compound & symmetry & case & method & remark & result & experiment \\
\hline
cadmium antimonide(001) surface & Pbca, no. 61 & film thickness 8.5 Å & DFT (PBEsol) & - & surface energy γ 0.32 J m⁻² & - \\
WMoO6 & P4mm, no. 99 & V_O^{×} defect (next to 1 Mo), 32-atom supercell, elemental reference states & DFT (PBE) & - & defect formation enthalpy ΔHf 2.85 eV & - \\
baddeleyite-type TiO2 & P21/c & (001) surface, 7.5 Å film & DFT (PBE) & doubtful: the cells may differ in a second way, such as a distortion that only some of them made, so their differences needn't come from the stated change & surface energy γ 0.51 J m⁻² & TiO2 (rutile, P42/mnm): mean surface energy 2.2 J/m² (surface enthalpy) \\
lithium tetraiodogallate & P-4m2, no. 115 & - & PBE+D3(BJ) & - & mean atomic volume 33.8 Å³/atom & - \\
ScAl2N3 & P63mc & Fe substituting for Sc, 1 in 6 & DFT (PBEsol) & - & net spin magnetisation per cell 5 μ_B; max. atomic spin moment ms 3.215 μ_B & - \\
In3GaAs2Sb2 & Pm, no. 6 & V_In^{×} defect (site 2 of 3), cell size N_atoms = 32 & LAK & - & N(E) within ~0.4 eV of EF 0.197 states/eV per atom & - \\
Al4P3As & R3m & (11-20) surface, 5.9 Å film & DFT (PBEsol) & - & IP 5.51 eV & - \\
wurtzite magnesium oxide & P63mc, no. 186 & V_Mg^{×} defect, biaxially strained by +2.25% in the (0001) plane, cell of 36 atoms & DFT (PBE) & - & average nearest-neighbor outward relaxation at the defect site 0.199 angstrom; maximum atomic displacement in the host lattice 0.236 angstrom & - \\
h-gallium telluride & - & nanosheet, number of layers: 2 & r²SCAN+D3(BJ) & - & CBM depth below vacuum 4.02 eV & - \\
gamma-gallium selenide & - & Br_Se defect (site 2 of 2), 12.5% Br doping, -1.5% biaxial strain in the (0001) plane & DFT-LDA & - & calculated largest spacing between adjacent energy levels near the Fermi level 0.580 eV; calculated gap between the highest occupied and lowest unoccupied levels 0.000 eV & undoped GaSe (R3m): band gap 2.1 eV (Photoluminescence) \\
L21 VCo2Sn & - & Bi_Sn defect, 1 in every 8 substituted & DFT (PBEsol) & - & ΔE_sub 1.78 eV & - \\
yttrium tantalate(100) surface & I-4m2, no. 119 & film thickness 8.0 Å & DFT (PBE) & - & CBM depth below vacuum 2.98 eV & - \\